C5H4AgN2O6Re (P21/c): theory against experiment

Volume
- calculated, r²SCAN+rVV10: 12.19 Å³/atom
- measured: 12.73 Å³/atom (223 K, diffraction)